{"formula": "AlB2N2P", "sg": "I-4m2, No. 119", "xc": "DFT-LDA", "hole effective mass (harmonic mean over directions) [m0]": 0.393}
{"formula": "zinc-blende cadmium telluride", "xc": "revTPSS", "hole effective mass (harmonic mean over directions) [m0]": 0.177, "experimental value": "hole mass 0.72 mₑ (of the heavy hole)"}
{"formula": "w-boron nitride", "case": "[11-20]–[0001] shear strain: +2.25%", "xc": "SCAN", "hole effective mass (harmonic mean over directions) [m0]": 0.660, "E(ε) − E(0) [meV atom⁻¹]": 3.270, "shearing stress (τ) [GPa]": 8.027}
{"formula": "NiHfGe", "sg": "F-43m, No. 216", "case": "(001) in-plane biaxial strain of -3.6%, no out-of-plane cell relaxation", "xc": "LDA (VWN)", "hole effective mass (harmonic mean over directions) [m0]": 0.543}
{"formula": "dolomite MgCaC2O6", "xc": "GGA-PBE", "remark": "doubtful", "hole effective mass (harmonic mean over directions) [m0]": 3.837}
{"formula": "wurtzite BP", "sg": "P63mc", "case": "+2.4% biaxial strain in the (11-20) plane, other dimensions held", "xc": "PBE+rVV10L", "hole effective mass (harmonic mean over directions) [m0]": 0.361, "E(ε) − E(0) [meV atom⁻¹]": 18.02, "average in-plane stress (σxx + σyy)/2 (tensile > 0) [GPa]": 9.874}
{"formula": "antifluorite lithium selenide", "case": "(001) biaxial strain, ε = +1%", "xc": "GGA-PBEsol", "hole effective mass (harmonic mean over directions) [m0]": 0.562, "Voigt–Reuss–Hill shear modulus [GPa]": 26.30, "Young's modulus (Voigt–Reuss–Hill average) [GPa]": 62.43, "E(ε) − E(0) [meV atom⁻¹]": 0.802, "average in-plane stress (σxx + σyy)/2 (tensile > 0) [GPa]": 0.753}
{"formula": "BiLiSe2", "sg": "R-3m, No. 166", "xc": "vdW-DF-C09", "hole effective mass (harmonic mean over directions) [m0]": 0.454}